Simulation summary

According to r2SCAN, Li4CrH4O (I4/m, tetragonal) has a formation enthalpy of -0.79 eV atom⁻¹.
According to r2SCAN, Y2FePt3 (R-3m, rhombohedral) has a formation enthalpy of -1.00 eV atom⁻¹.
At the r2SCAN level, Li6Ir2Sn (P6/mmm, hexagonal) shows a formation enthalpy of -0.27 eV atom⁻¹.
At the PBE level, AlHfTaO6 (P-1, triclinic) shows a formation enthalpy of -3.04 eV atom⁻¹.
At the r2SCAN level, SrSi2 (P-3m1, trigonal) shows a formation enthalpy of -0.42 eV atom⁻¹. As measured, SrSi2 (I41/amd) has a formation enthalpy of -0.4177 eV/atom (298 K, Knudsen effusion mass spectrometry and weight loss).
At the r2SCAN+U level, ScCr2F7 (C2/m, monoclinic) shows a formation enthalpy of -3.27 eV atom⁻¹.
At the r2SCAN+rVV10 level, Y2FeBr2 (P-3m1, trigonal) (no spin) shows a formation enthalpy of -0.80 eV atom⁻¹.
At the r2SCAN level, MnCrVS3 (Cc, monoclinic) shows a formation enthalpy of -1.07 eV atom⁻¹.